{"formula": "cubic Pt-Hg compound Pt3Hg", "sg": "Pm-3m", "case": "+0.8% isotropic strain within the (111) plane", "xc": "PBEsol", "wavenumber of the lowest-lying optical phonon at the Brillouin zone centre (negative if imaginary) [cm-1]": 97.51}
{"formula": "orthorhombic MgSnO2 (magnesium tin oxide)", "sg": "Imma", "xc": "PBE+D3(BJ)", "atomic volume [Å³/atom]": 16.4}
{"formula": "Li2AgF3", "sg": "P-3m1", "xc": "PBEsol", "E_form [eV/atom]": -2.26}
{"formula": "orthorhombic Ge5Si", "sg": "Imm2", "case": "-3% strain along the [100] axis, no transverse cell relaxation", "xc": "PBEsol", "wavenumber of the lowest-lying optical phonon at the Brillouin zone centre (negative if imaginary) [cm-1]": 71.95}
{"formula": "CaF2-type CoSi2", "xc": "GFN1-xTB (tight binding)", "remark": "without LO-TO splitting", "highest optical phonon frequency at Γ [cm-1]": 336}
{"formula": "GaY2BN4", "sg": "Pm", "xc": "LDA", "calculated direct gap Eg,dir [eV]": 1.794}
{"formula": "tetragonal La-Rh-Ga compound LaRhGa3", "sg": "I4mm", "xc": "r2SCAN", "density of electronic states g(E) within roughly 0.2 eV on either side of the Fermi level [states/eV per atom]": 0.562}
{"formula": "rhombohedral InNaClI", "sg": "R3m", "case": "at 2 gigapascals", "xc": "LDA", "calculated direct gap Eg,dir [eV]": 2.257}
{"formula": "tetragonal Mn-Sn compound MnSn2", "sg": "I4/mcm", "case": "ε_[100] = -0.5%, uniaxial", "xc": "PBE", "density of electronic states g(E) within roughly 0.2 eV on either side of the Fermi level [states/eV per atom]": 0.548, "degree of spin polarisation around EF [%]": -26.23, "maximum site-projected spin moment [μ_B]": 2.334, "E_strain [meV/atom]": 0.282, "uniaxial stress (tension positive) [GPa]": -0.746, "experiment": "unstrained MnSn2 (I4/mcm): ordered moment 2.33 μB (for Mn)"}
{"formula": "SbGaAs2", "sg": "P-4m2", "xc": "PBE", "atomic volume [Å³/atom]": 29.0}
{"formula": "monoclinic Ga2Al2SiO8", "sg": "C2/m", "case": "ε_[100] = +1.6%, uniaxial", "xc": "PBEsol", "atomic volume [Å³/atom]": 10.0}
{"formula": "orthorhombic Ti-Cu-Al compound Ti2CuAl", "sg": "Pmmm", "xc": "MACE-MPA-0 (machine-learned potential)", "wavenumber of the lowest-lying optical phonon at the Brillouin zone centre (negative if imaginary) [cm-1]": 129.4}
{"formula": "PbCdSSe", "sg": "Pmm2", "xc": "r2SCAN", "conduction-band effective mass [m_e]": 0.45}
{"formula": "tetragonal InSe (indium selenide)", "sg": "I4/mcm", "xc": "MACE-MPA-0 (machine-learned potential)", "remark": "without LO-TO splitting", "highest optical phonon frequency at Γ [cm-1]": 220, "experiment": "InSe (gamma (layered), R3m): highest zone-centre phonon 227 cm⁻¹ (Raman)"}
{"formula": "BiTeI", "case": "sheet, +1.5% biaxial strain in its plane", "xc": "HSE06@PBE", "remark": "doubtful", "conduction band minimum below the vacuum level [eV]": 4.15}
{"formula": "InS (indium sulfide)", "case": "2D form, -1% in-plane biaxial strain", "xc": "HSE06@PBE", "conduction band minimum below the vacuum level [eV]": 3.45}
{"formula": "Li2GaAlGe2", "sg": "R3m", "case": "+1.8% shear strain between [11-20] and [0001]", "xc": "SevenNet-l3i5+D3(BJ) (machine-learned potential)", "remark": "without LO-TO splitting", "highest optical phonon frequency at Γ [cm-1]": 348}
{"formula": "orthorhombic Pb4SnS5 (lead tin sulfide)", "sg": "Immm", "case": "+6.75% [100]/[001] shear strain", "xc": "PET-OMAD-S (machine-learned potential)", "E_strain [meV/atom]": 23.12, "σ_shear [GPa]": 4.380}
{"formula": "rhombohedral PbSnS2 (lead tin sulfide)", "sg": "R-3m", "xc": "LDA", "remark": "without LO-TO splitting", "highest optical phonon frequency at Γ [cm-1]": 232}
{"formula": "rhombohedral Au2CdMnCl6 (gold cadmium manganese chloride)", "sg": "R3", "xc": "TPSS", "maximum site-projected spin moment [μ_B]": 4.382}
{"formula": "MoGeSi", "sg": "I4mm", "case": "+2% biaxial strain in the (001) plane", "xc": "PBE", "remark": "doubtful", "density of electronic states g(E) within roughly 0.2 eV on either side of the Fermi level [states/eV per atom]": 0.121}
{"formula": "orthorhombic Ir-Ni-Cu-Al compound Ir2NiCuAl4", "sg": "Cmmm", "xc": "TPSS", "density of electronic states g(E) within roughly 0.2 eV on either side of the Fermi level [states/eV per atom]": 0.294}
{"formula": "trigonal Co7GeSi", "sg": "P3m1", "xc": "PBEsol", "remark": "doubtful: it includes the strain energy of another functional's geometry", "E_form [eV/atom]": -0.15}
{"formula": "tetragonal Hf3NbN4 (hafnium niobium nitride)", "sg": "P4/mmm", "xc": "MACE-MPA-0 (machine-learned potential)", "remark": "without LO-TO splitting", "highest optical phonon frequency at Γ [cm-1]": 492}